HSE06 gives Ce3Si6N11 in P4bm a calculated least direct gap of 3.56 eV and a calculated band gap with spin-orbit coupling of 3.46 eV. HSE06 gives Lu₃Ga₅O₁₂ garnet a calculated least direct gap of 5.19 eV, a calculated band gap with spin-orbit coupling of 5.18 eV, a density of 7.81 g/cm³ and an energy above competing phases of -25 meV/atom. Experimentally, it has an optical gap of 5.53 eV (295 K, absorption onset).